Task: estimate the PBE result for Co substituting for Fe in L12 Ni3Fe (Pm-3m) (1 in 8).
Answer: electronic DOS in a window of about ±0.4 eV centered on the Fermi energy 0.970 states/eV per atom, DOS spin polarization near EF -63.04 %, total spin moment per cell 37.5 μB and maximum spin magnetic moment on a single atom 2.915 μB

Q: What does PBE give for N-site S (SN) (next to 6 Nb) in Nb₄TaCN₄ (P-6m2, hexagonal) (substituted fraction x = 1/16)?
A: The electronic DOS in a window of about ±0.4 eV centered on the Fermi energy is 0.254 states/eV per atom.

Task: estimate the HSE06 result for In3GaN4 (P3m1).
Answer: calculated largest gap near EF 0.898 eV and calculated energy separation between the highest filled and lowest empty states 0.898 eV

As measured, IrMo (Pmma) has a volume of 14.64 Å³/atom (diffraction).
Task: estimate the MACE-MPA-0 (machine-learned potential) result for IrMo (P-6m2, hexagonal).
Answer: volume 14.8 Å^3/atom

Task: estimate the PBEsol result for Co-site Pd (PdCo) in CuCoGe₂ (Pmn2₁, orthorhombic) (doped with 25% palladium).
Answer: unit cell dimension a 3.531 Å, lattice parameter b 5.363 Å, cell parameter along the c axis 5.893 Å, average distance from the dopant site to its 10 nearest neighbors 2.655 Å and relative change in volume per atom 3.557 %

Q: What does PBE+D3(BJ) give for a two-dimensional crystal of ordered W₀.₅Mo₀.₅Se₂ (Pmmn, orthorhombic) (1L)?
A: The CBM depth below vacuum is 3.65 eV.

Q: What does PBEsol give for a (110)-oriented CuHf surface (Pm-3m, cubic) (11.3 Å thick)?
A: The WF is 4.05 eV.

Q: What does SevenNet-l3i5 (machine-learned potential) give for SnZrHf₂O₈ (Cm, monoclinic)?
A: The polycrystalline shear wave velocity is 2.523 km s⁻¹ and the elastic-constant Debye temperature TD is 349.1 K.